DFT (PBE) gives Ge$_2$Sb$_2$Te$_5$ in Cm, No. 8 (+1% [001] uniaxial strain) an average volume per atom of 32 Å^3/atom. PET-MAD-S 1.6 (machine-learned potential) predicts that MoW$_2$HfN$_4$ in P$\bar{3}$m1, No. 164 (under biaxial strain of +1.2% in the (11$\bar{2}$0) plane) has an average volume per atom of 11 Å^3/atom. DFT (PBEsol) gives hexagonal close-packed Sn an average volume per atom of 26 Å^3/atom. In the lab, Sn (I41/amd) shows a volume of 27.05 Å³/atom (diffraction). DFT (PBEsol) predicts that LuCu5 in F-43m (-1% biaxial strain in the (001) plane) has an average volume per atom of 14 Å^3/atom. MACE-MPA-0 (machine-learned potential) gives PtPd2NiSi4 in P4mm (-2.4% biaxial strain in the (001) plane) an average volume per atom of 13 Å^3/atom. rigid-ion Morse (force field) predicts that ordered Mg$_{0.25}$Zn$_{0.75}$O in Pmm2, No. 25 has an average volume per atom of 12 Å^3/atom. MACE-MPA-0+D3(BJ) (machine-learned potential) predicts that ordered Sn$_{0.5}$Si$_{0.5}$O$_2$ in C2, No. 5 (under biaxial strain of -2.4% in the (010) plane) has an average volume per atom of 17 Å^3/atom. PET-OMat-S (machine-learned potential) predicts that TaTi$_2$ZrSi$_4$ in Pmmm, No. 47 (at p = 16 GPa) has an average volume per atom of 14 Å^3/atom.